First-principles data

## tetragonal Ga4Pt3Ca (space group P4/mmm, No. 123)
DFT (r2SCAN) results
volume: 18.4 Å3/atom

## Pt4SiGe (space group Imma)
DFT (r2SCAN) results
volume: 15.5 Å3/atom

## HfMoGe (space group Pnma), -0.5% biaxial strain in the (010) plane
DFT (r2SCAN) results
volume: 17.0 Å3/atom

## trigonal Hg4Zn2Se5Te (space group P3m1, No. 156), (10-10) biaxial strain, ε = +2%
HISS results
volume: 28.3 Å3/atom

## scheelite-type HfSiO4 (space group I41/a), -2.4% biaxial strain in the (110) plane
MACE-MPA-0 (machine-learned potential) results
volume: 9.6 Å3/atom
experimental value: unstrained HfSiO4 (I41/amd): volume 10.73 Å³/atom (diffraction)

## LiH (space group R3m), -4.5% biaxial strain in the (0001) plane
DFT (PBEsol) results
volume: 7.3 Å3/atom
experimental value: unstrained LiH (Fm-3m): volume 8.16 Å³/atom (diffraction)

## rhombohedral CrRbF6 (space group R-3, No. 148), (0001) biaxial strain, ε = -1.2%
LDA+U results
volume: 13.0 Å3/atom

## monoclinic La2Ba2O2Se2S (space group C2/m, No. 12)
DFT (r2SCAN) results
volume: 27.2 Å3/atom

## tetragonal SnNiIn (space group P42/mmc, No. 131)
hybrid DFT (HSE06) results
volume: 19.7 Å3/atom

## tetragonal ordered MgS0.5Te0.5 (space group I-42d, No. 122)
DFT (PBEsol) results
volume: 27.4 Å3/atom

## K2Mg2Si2O7 (space group P-31m)
DFT (r2SCAN) results
volume: 11.3 Å3/atom

## YBi3O4Se2 (space group Amm2)
DFT (PBEsol) results
volume: 17.9 Å3/atom

## Si4C3Ge (space group Pmm2)
MS-B86bl results
volume: 12.4 Å3/atom

## tetragonal CuNa4KO2Se (space group P4/mmm, No. 123)
hybrid DFT (HSE06) results
volume: 21.0 Å3/atom

## trigonal ZrSiC2 (space group P3m1, No. 156), (0001) biaxial strain, ε = +1.2%
PET-OMAD-S (machine-learned potential) results
volume: 13.4 Å3/atom

## triclinic SnC2N2S2 (space group P-1, No. 2)
r2SCAN+rVV10 results
volume: 19.5 Å3/atom
experimental value: volume 19.85 Å³/atom (diffraction)